According to r2SCAN+U, SrMnSi₂O₆ [No. 15] has a calculated change in the smallest direct energy gap per unit volumetric strain of -0.55 eV, a d ln μ/d ln V of the magnetic moment μ of 0.06 and a bulk modulus B of 114 GPa.
According to r2SCAN+U, Ni₃O₄ [No. 65] has a calculated change in the smallest direct energy gap per unit volumetric strain of 2.76 eV, a d ln μ/d ln V of the magnetic moment μ of 0.10 and a bulk modulus B of 163 GPa.
According to r²SCAN, Mg₃As₂ [No. 167] has a calculated change in the smallest direct energy gap per unit volumetric strain of 3.37 eV and a bulk modulus B of 48.7 GPa.
At the r2SCAN+rVV10 level, Sb₂O₂(SO₄) [No. 18] shows a calculated change in the smallest direct energy gap per unit volumetric strain of 1.44 eV and a bulk modulus B of 27.2 GPa.
According to r2SCAN+rVV10, Sr2SnS3 [C2/c] has a calculated change in the smallest direct energy gap per unit volumetric strain of 3.29 eV and a bulk modulus B of 51.0 GPa.
At the r²SCAN level, AgTeOF₃ [No. 86] shows a calculated change in the smallest direct energy gap per unit volumetric strain of -0.19 eV and a bulk modulus B of 39.8 GPa.
According to r2SCAN+U, Mn3V2O8 [Cmce] has a calculated change in the smallest direct energy gap per unit volumetric strain of 4.43 eV, a d ln μ/d ln V of the magnetic moment μ of 0.10 and a bulk modulus B of 112 GPa. In the lab, Mn3V2O8 (Cmce) shows a bulk modulus of 116 GPa (high-pressure XRD to 12 GPa).
According to r²SCAN, Ba₂Lu₂O₅ [No. 123] has a calculated change in the smallest direct energy gap per unit volumetric strain of -1.86 eV and a bulk modulus B of 102 GPa.
At the r2SCAN+U level, corundum-type Co₄Nb₂O₉ shows a calculated change in the smallest direct energy gap per unit volumetric strain of 2.54 eV, a d ln μ/d ln V of the magnetic moment μ of 0.11 and a bulk modulus B of 174 GPa. Experiment gives it a bulk modulus of 158.2 GPa (equation-of-state fit to high-pressure cell volumes).
At the r²SCAN level, LiNb₃O₈ [No. 15] shows a calculated change in the smallest direct energy gap per unit volumetric strain of -1.03 eV and a bulk modulus B of 105 GPa.
At the r2SCAN+U level, Ag₂ZnNiF₆ [No. 2] shows a calculated change in the smallest direct energy gap per unit volumetric strain of -0.03 eV, a d ln μ/d ln V of the magnetic moment μ of 0.00 and a bulk modulus B of 98.8 GPa.
According to r²SCAN, TlPt₂Se₃ [No. 164] has a calculated change in the smallest direct energy gap per unit volumetric strain of 3.53 eV and a bulk modulus B of 22.4 GPa.
At the r²SCAN level, LaYO₃ [No. 73] shows a calculated change in the smallest direct energy gap per unit volumetric strain of -1.58 eV and a bulk modulus B of 134 GPa.
At the r2SCAN+U level, Pb₃Fe₂F₁₂ [No. 2] shows a calculated change in the smallest direct energy gap per unit volumetric strain of 1.31 eV, a d ln μ/d ln V of the magnetic moment μ of 0.00 and a bulk modulus B of 40.5 GPa.
At the r²SCAN level, CuTa2O6 [P-1] shows a calculated change in the smallest direct energy gap per unit volumetric strain of -0.28 eV, a d ln μ/d ln V of the magnetic moment μ of -0.03 and a bulk modulus B of 96.3 GPa.
According to r²SCAN, MgMnMo₂N₄ [No. 13] has a calculated change in the smallest direct energy gap per unit volumetric strain of 3.14 eV, a d ln μ/d ln V of the magnetic moment μ of 0.41 and a bulk modulus B of 255 GPa.
According to r2SCAN+U, Sr3CoTi2O9 [P-3m1] has a calculated change in the smallest direct energy gap per unit volumetric strain of 0.52 eV, a d ln μ/d ln V of the magnetic moment μ of 2.08 and a bulk modulus B of 185 GPa.
At the r2SCAN+rVV10 level, C₁₄H₁₈O₁₂S₂Zn [No. 2] shows a calculated change in the smallest direct energy gap per unit volumetric strain of 0.72 eV and a bulk modulus B of 23.6 GPa.
According to r²SCAN, ScMgIrSn [No. 216] has a calculated change in the smallest direct energy gap per unit volumetric strain of -3.38 eV and a bulk modulus B of 128 GPa.
According to r²SCAN, SrMg₂N₂ [No. 164] has a calculated change in the smallest direct energy gap per unit volumetric strain of -6.03 eV and a bulk modulus B of 102 GPa.
At the r2SCAN+U level, Ba₄Mn₃TiO₁₂ [No. 166] shows a calculated change in the smallest direct energy gap per unit volumetric strain of -3.69 eV, a d ln μ/d ln V of the magnetic moment μ of 0.42 and a bulk modulus B of 135 GPa.
According to r²SCAN, BaY₂MnS₅ [No. 140] has a calculated change in the smallest direct energy gap per unit volumetric strain of 1.88 eV, a d ln μ/d ln V of the magnetic moment μ of 0.10 and a bulk modulus B of 67.3 GPa.
According to r2SCAN+rVV10, CsBa2SnS4Cl [P21/c] has a calculated change in the smallest direct energy gap per unit volumetric strain of -1.89 eV and a bulk modulus B of 32.9 GPa.
At the r²SCAN level, ullmannite-type IrSbSe shows a calculated change in the smallest direct energy gap per unit volumetric strain of -1.17 eV and a bulk modulus B of 142 GPa.